HSE predicts that the CaPdAgSi2 (100) surface (I-4m2, #119) (8.4 Å film) has an electron work function of 3.94 eV. HSE predicts that a Ta-on-Hf substitution (Ta_Hf) (14-fold site) in Hf6BGe2 (P31m, #157) (1 in 18) has a N(E) within ~0.4 eV of E_F of 0.336 states/eV per atom. r2SCAN+D4 predicts that Cd2OSe (Pnma, #62) has a calculated energy gap of 0.00 eV. HSE gives a Eu-on-Ba substitution (Eu_Ba) in Ba3Au4Al4 (I-42m, #121) (1 in 9) (remark: doubtful) a ΔE_sub of -0.28 eV. Experiment gives SnO2 (Pbcn) a band gap of 3.74 eV (film, optical transmission). WC predicts that scrutinyite-type tin dioxide has a calculated max. energy gap near E_F of 1.302 eV and a calculated ε(lowest unoccupied) − ε(highest occupied) of 1.302 eV. HSE gives the ordered Mg0.25Cd0.75S0.25Te0.75 (11-20) surface (P3m1, #156) (4.5 Å film) an ionisation energy of 6.20 eV. WC gives the (010) surface of TiTaW2 (Imm2) (9.0 Å film) an electron work function of 4.77 eV. HISS predicts that the (10-10) surface of KCuCl2 (R-3m) (9.8 Å film) (remark: doubtful: it includes the strain energy of another functional's geometry) has a surface energy σ of 0.25 J m⁻². r2SCAN+rVV10 predicts that SrIrCoB2 (I-4m2, #119) has a volume of 14.9 Å3/atom. HISS+SOC predicts that a (11-20)-cut slab of CdInSbSe (about 9 Å thick (on the ordered crystal's own axes)) has an ionisation energy of 5.58 eV. MACE-MPA-0 (machine-learned potential) gives a neutral Ge-site vacancy (V_Ge) (site 1 of 2) in ordered GeHf0.5Ti0.5O3 (R3m, #160) (40-atom cell, from the pure elements) an E_f of 0.57 eV. HSE predicts that Ir3Rh3Pt2Al8 (Fmm2) has a ΔH_f of -1.20 eV/atom. GGA-PBEsol predicts that a neutral B-site vacancy (V_B) in Al3BN2P2 (P-4m2, #115) (64-atom cell) has a calculated ε(lowest unoccupied) − ε(highest occupied) of 0.000 eV. GGA-PBEsol gives Zn substituting for Fe (site 2 of 2) in MnFe6Ge (P-6m2) (1 in 18) (remark: doubtful) a N(E) within ~0.4 eV of E_F of 1.050 states/eV per atom, a DOS spin polarization near E_F of -11.40 %, a net μ_spin per cell of 15.27 μB and a maximum atom-resolved spin moment of 2.450 μB. PET-MAD-S 1.6 (machine-learned potential) predicts that Ti2CSn (C2/m, #12) has a volume of 15.1 Å3/atom. r²SCAN gives the D019 Ti3In (10-10) surface (P63/mmc, #194) (10.1 Å film) a N(E) within ~0.2 eV of E_F of 1.379 states/eV per atom. GGA-PBEsol gives YBiSe (P4/nmm, #129) (remark: without LO-TO splitting) a highest optical phonon frequency at Γ of 178 cm^-1. GGA-PBEsol gives the CoPd5 (100) surface (Cmmm, #65) (7.6 Å film) a net magnetic moment μ of 0.66 μB per atom. HSE gives an ultrathin sheet of ZrSeTe (remark: doubtful) an electron affinity χ of 4.72 eV. HSE predicts that ordered La2Te0.75S2.25 (C2, #5) has a Te–neighbour distance averaged over the 4 closest atoms of 3.228 Å and a S–neighbour distance averaged over the 4 closest atoms of 2.908 Å. HSE gives a (10-10)-cut slab of La3In2Ge (about 9 Å thick (on the ordered crystal's own axes), with Ga for the outermost In) (remark: doubtful: this k-mesh is coarse for a metal) an electron work function of 2.73 eV. HISS predicts that the MgZn2WN4 (100) surface (I-42m, #121) (11.7 Å film) has a calculated lowest direct band-gap energy E_dir of 1.731 eV. BEEF-vdW gives a La-on-Sr substitution (La_Sr) in Sr2PdIn2Sn4 (I4/mmm, #139) (1 in 8) a N(E) within ~0.4 eV of E_F of 0.496 states/eV per atom. HSE gives an ultrathin sheet of ordered W0.5Mo0.5O3 (Pm, #6) (1 layer) (remark: doubtful: it includes the strain energy of another functional's geometry) a ΔH_f of -1.96 eV/atom. r2SCAN+D3(BJ) gives ordered HgS0.5Se0.25Te0.25 (Amm2, #38) (remark: doubtful: it includes the strain energy of another functional's geometry) a ΔH_f of -0.19 eV/atom. MACE-MPA-0 (machine-learned potential) gives a S-on-As substitution (S_As) (next to 1 Al and 3 Ga) in Ga2Al2N3As (P1, #1) (1 in 4) a ΔE_sub of -1.13 eV. r²SCAN predicts that a P-on-O substitution (P_O) (3-fold site) in NaLa2C3O9F (P-6m2, #187) (1 in 27) has a net μ_spin per cell of 1 μB and a maximum atom-resolved spin moment of 0.234 μB. SCAN+rVV10 predicts that a S-on-P substitution (S_P) in Ca5SbP2 (Fmmm, #69) (1 in 8) has a N(E) within ~0.4 eV of E_F of 0.271 states/eV per atom. r2SCAN+D3(BJ) predicts that Te substituting for S (site 2 of 4) in VSn2NbS8 (P2/m) (1 in 16) has a N(E) within ~0.4 eV of E_F of 0.190 states/eV per atom, a DOS spin polarization near E_F of 70.68 %, a net μ_spin per cell of 3.987 μB and a maximum atom-resolved spin moment of 1.658 μB. MACE-MPA-0 (machine-learned potential) gives a neutral interstitial H atom (H_i) in LaRh2P2 (P3221, #154) (30-atom cell, from the pure elements) an E_f of 0.32 eV. optPBE-vdW predicts that Ni substituting for Al in ScAl2Si (P4/mmm) (1 in 16) (remark: doubtful: the result may owe much to the strain of another method's geometry) has a N(E) within ~0.4 eV of E_F of 0.433 states/eV per atom. GGA-PBEsol gives LaAuGe (P-6m2, #187) a ΔH_f of -0.87 eV/atom.